crystal	space group	case	theory	remark	theoretical smallest direct gap [eV]	experimental value
beta-sodium gallate	-	-	GLLB-SC	-	6.037	-
monoclinic Ca4GeN4	P2_1/c	(010)-plane biaxial strain: -1.5%	hybrid DFT (HSE06)	-	2.501	-
rhombohedral GaAs (gallium(III) arsenide)	R-3m	-	hybrid DFT (HSE06)	doubtful: the step to a band edge, which was taken from another method's bands, may not hold here	0.902	GaAs (zincblende, F-43m): band gap 1.43 eV
rhombohedral Sb2Se2Te	R-3m	(0001)-plane biaxial strain: -1%	hybrid DFT (HSE06)	-	0.441	-
tetragonal Sn2HfTiO6	I4mm	-	DFT-PBE	-	2.207	-
orthorhombic Ba2ZrTiO6	Pmm2	(001)-plane biaxial strain: +2%	WC	-	2.570	-
trigonal MgCd5Se3Te3	P3m1	-	DFT-PBEsol	-	0.300	-
CdZnSn2O6	R3	+1.5% biaxial strain in the (10-10) plane	PBE0@PBE	-	3.760	-
HfZr3S8	Amm2	-	PBE0@PBE	-	2.599	-
trigonal InScO3	P3m1	-	GW (G₀W₀@PBE)	-	2.120	-
rhombohedral Bi2Se3	R-3m	at 3 GPa	hybrid DFT (HSE06)	-	0.384	Bi2Se3 (R-3m) at ambient pressure: band gap 0.3 eV (298 K)
monoclinic AlTaO4 (aluminium tantalate)	P2/c	-	HSE06@PBE	-	5.682	-
trigonal ordered Mg0.5Hg0.5Se	P3m1	-	GW (G₀W₀@PBE)	-	0.818	-
monoclinic InAl3AsSb3	Cm	-	HSE06@PBE	-	0.907	-
Na2CO3	P63/mmc	+4.5% biaxial strain in the (0001) plane, other dimensions held	DFT-PBE	-	2.993	-
naquite (iron monosilicide)	-	uniaxial strain ε = -1.6% along [111]	GW (G₀W₀@PBEsol)	doubtful: the gap is so narrow that the bands may be crossed or inverted	0.151	unstrained FeSi (cubic FeSi (B20), P213): smallest direct gap 0.07 eV (single crystal, 7 K, spectroscopic ellipsometry)
wurtzite boron phosphide	P6_3mc	-	HSE06@PBE	-	3.595	BP (F-43m): smallest direct gap 4.25 eV (film, photo- and electroreflectance)
monoclinic GeSi2N4	Cc	uniaxial strain ε = -1.6% along [010]	PBE+D3(BJ)	-	3.476	-
In2GaAlAs3P	Cm	-	PBE0@PBE	-	1.873	-
LaScGeI2	-	isolated sheet	HSE03	-	0.868	-
rhombohedral ScInAl2O6	R3	-3% (0001) biaxial strain, out-of-plane dimension fixed	DFT-PBEsol	-	3.786	-
tetragonal Cs2NaAuCl6	I4/mmm	(110)-plane biaxial strain: +1.2%	HSE06@PBE	-	2.281	-
cubic MgSnO3 (magnesium metastannate)	Pm-3m	-	GW (G₀W₀@PBE)	-	3.482	-
LiBSiO4	I-4	on the lattice of LiBGeO4	DFT (LDA)	-	6.262	-